C3H7Br2NO2Pb (P21/c): theory against experiment

Volume. Calculations give 12.54 Å³/atom with r²SCAN+rVV10. Measurements give 12.67 Å³/atom (82 K, diffraction).